Computed values

compound, symmetry, system, theory, remark, result, observed
Hf2TiO6, #164, -, r2SCAN, -, atomic volume 10.2 Å3/atom, -
WRu2Al, #225, -, PET-OMat-S (machine-learned potential), -, lowest q = 0 optical phonon frequency ν_opt (minus sign if imaginary) 149.3 cm-1, -
fluorite-type PtSn2, #225, -, MACE-MPA-0 (machine-learned potential), -, heat of formation -0.47 eV per atom, -
9R Li, #166, "ε = +2% along [0001], all other strain components zero", BLYP, without LO-TO splitting, maximum zone-center phonon frequency (no LO-TO splitting) 262 cm-1, -
NaTiAs, P4/nmm, on the lattice of NaMnAs, revPBE, -, density of electronic states g(E) within roughly 0.2 eV on either side of the Fermi level 0.898 states/eV per atom, -
MgCd2Te3, #156, -, PBEsol, -, lowest q = 0 optical phonon frequency ν_opt (minus sign if imaginary) 26.07 cm-1, -
ScVSe2Te2, P-6m2, +2% biaxial strain in the (0001) plane, LDA, -, magnetic moment 0.11 μB/atom, -
AlB5P6, #187, -, PBE+D3(BJ), -, heat of formation 0.36 eV per atom, -
Ti2NbN3, #12, -, PET-MAD-S 1.6 (machine-learned potential), -, GH 130.3 GPa; E_VRH 334.8 GPa, -
HfReS2Se2, P-6m2, -2.4% biaxial strain in the (0001) plane, LDA, -, density of electronic states g(E) within roughly 0.2 eV on either side of the Fermi level 0.552 states/eV per atom, -
Li2La2V3O10, #139, -, PBE+U, -, maximum spin magnetic moment on a single atom 1.010 μB, -
PbZnSeTe, #69, -, PET-OMat-S (machine-learned potential), -, heat of formation -0.09 eV per atom, -
α-GeTe, R3m, +1.5% biaxial strain in the (0001) plane, PBEsol, -, a 4.225 Å; c 10.32 Å; density ρ 6.250 g/cm³; average nearest-neighbor distance 2.855 Å; shortest center-to-vertex distance in the Ge coordination polyhedron 2.855 Å; distance from germanium to the furthest atom in its first coordination sphere 3.128 Å, "unstrained GeTe (rhombohedral, R3m): a = 4.17, c = 10.66 Å, density = 6.19 g/cm³"
InGa2P3, #44, -, GW (G₀W₀@PBEsol), -, theoretical smallest valence-to-conduction band gap at the same k-point 1.711 eV, -
Co3PdGe4, Pm, -, r2SCAN, -, theoretical band-gap energy 0.00 eV, -
hexagonal InGaO3, #194, -, PBEsol, -, me* 0.19 m0, -
ordered Ga0.5In1.5O3, #146, -, SevenNet-l3i5 (machine-learned potential), -, heat of formation -1.61 eV per atom, -
ZrPdPb2, P4/nmm, -, vdW-DF-cx, -, atomic volume 22.4 Å3/atom, -
KRbVF6, #216, -, PET-OMat-S (machine-learned potential), without LO-TO splitting, maximum zone-center phonon frequency (no LO-TO splitting) 583 cm-1, -
Bi2RuAlO6, #123, at 8 GPa, PBE, -, magnetic moment 0.10 μB/atom, -
B2 RbBr, -, -, PW91, -, hole conductivity effective mass (directional harmonic mean) 1.133 m0, -
GdGaAl2O6, #8, -, PBEsol, -, average distance from the Gd site to its 6 nearest neighbors 2.258 Å, -
HgAlO2, R-3m, -, SevenNet-l3i5 (machine-learned potential), -, atomic volume 11.9 Å3/atom, -
Zr6CN3, #146, -, r2SCAN, -, a 5.675 Å; c 15.83 Å; density ρ 6.785 g/cm³; average nearest-neighbor distance 2.274 Å; shortest center-to-vertex distance in the C coordination polyhedron 2.288 Å; distance from carbon to the furthest atom in its first coordination sphere 2.329 Å, -
ZrTi3Si2Ge2, Pm, -, r2SCAN, -, density of electronic states g(E) within roughly 0.2 eV on either side of the Fermi level 0.365 states/eV per atom, -
GeWO5, Pmc21, -, PBEsol, -, density ρ 6.516 g/cm³; average nearest-neighbor distance 1.883 Å; a 3.693 Å; unit-cell parameter b 7.943 Å; c 5.846 Å; average distance from the Ge site to its 6 nearest neighbors 1.930 Å, -
Cu3TaSe4, #215, -, PBEsol, -, a 5.602 Å; density ρ 6.494 g/cm³; average nearest-neighbor distance 2.434 Å, "a = 5.662 Å (powder, X-ray diffraction)"
ordered Ge0.25Si0.75O2, #5, -1.2% equibiaxial strain in (001), PBEsol, -, "hole conductivity effective mass (directional harmonic mean) 2.411 m0; strain energy 1.143 meV/atom; average in-plane normal stress (+ tensile, − compressive) -0.613 GPa", -
VOCl, -, "atomically thin sheet, biaxial in-plane strain ε = -2%", HSE06, doubtful: this k-mesh is coarse for a metal, conduction band minimum below the vacuum level 4.71 eV, -
ordered Sc0.4In0.2Al0.4N, #12, -, PW91, -, me* 0.48 m0, -
SiSn, Pm-3m, -, PBEsol, doubtful, density of electronic states g(E) within roughly 0.2 eV on either side of the Fermi level 0.528 states/eV per atom, -
LaIrSi3, #107, -0.75% equibiaxial strain in (110), r2SCAN, -, a 4.285 Å; c 9.794 Å; density ρ 7.674 g/cm³; average nearest-neighbor distance 2.531 Å; shortest center-to-vertex distance in the Si coordination polyhedron 2.375 Å; distance from silicon to the furthest atom in its first coordination sphere 2.596 Å, "unstrained LaIrSi3 (BaNiSn3-type tetragonal, I4mm): a = 4.278, c = 9.831 Å (300 K, powder neutron diffraction)"